According to DFT-PBEsol, RuAl (Pmmn, No. 59) has a mean atomic volume of 13.7 A^3/atom. In the lab, RuAl (Pm-3m) shows a volume of 13.39 Å³/atom (diffraction).
According to DFT (LDA), Mg2B (P-3m1, No. 164) has a mean atomic volume of 15.5 A^3/atom.
According to DFT-PBEsol, Fe3CoMn2 (P4/mmm, No. 123) (pressurized to 10 GPa) (remark: doubtful) has a mean atomic volume of 9.9 A^3/atom.
According to DFT-r2SCAN, Al2BiSbTe4 (P2/m) has a mean atomic volume of 28.4 A^3/atom.
At the BLYP level, HfPtCu2 (P4/mmm, No. 123) shows a mean atomic volume of 16.3 A^3/atom.
At the PET-OMAD-S (machine-learned potential) level, LuMo5 (P4/mmm, No. 123) (+1% uniaxial strain parallel to [100]) shows a mean atomic volume of 16.6 A^3/atom.
According to DFT-r2SCAN, Sc4In2CN (P-3m1, No. 164) has a mean atomic volume of 17.8 A^3/atom.
According to DFT-HSE06, ordered BaSe0.5Te0.5 (R-3m, No. 166) has a mean atomic volume of 39.9 A^3/atom.
According to DFT (LDA), InGa3BSb5 (R3m) has a mean atomic volume of 26.8 A^3/atom.
At the DFT-PBEsol level, CrNiO3 (R-3, No. 148) shows a mean atomic volume of 9.1 A^3/atom.
According to PET-OMat-S+D3(BJ) (machine-learned potential), Ba3SrNb2O9 (P-3m1) has a mean atomic volume of 16.0 A^3/atom. Experiment gives Ba3SrNb2O9 (P63/mmc) a volume of 16.33 Å³/atom (diffraction).
At the DFT-r2SCAN level, Pb2AlNbO6 (Pmm2, No. 25) shows a mean atomic volume of 12.3 A^3/atom.
At the r2SCAN+SOC level, Pd2CuSn2 (P-3m1, No. 164) shows a mean atomic volume of 18.4 A^3/atom.
According to DFT (LDA), ordered Mg0.2Zn0.8Se0.6Te0.4 (R3m, No. 160) (biaxially strained by +1% in the (0001) plane) has a mean atomic volume of 25.2 A^3/atom.
At the HISS level, Co3Si (P6_3/mmc, No. 194) shows a mean atomic volume of 9.8 A^3/atom.
At the DFT-r2SCAN level, Al2Se3 (Cc, No. 9) (biaxially strained by +2% in the (001) plane) shows a mean atomic volume of 26.2 A^3/atom. Measurements on unstrained Al2Se3 (Cc) find a volume of 24.63 Å³/atom (diffraction).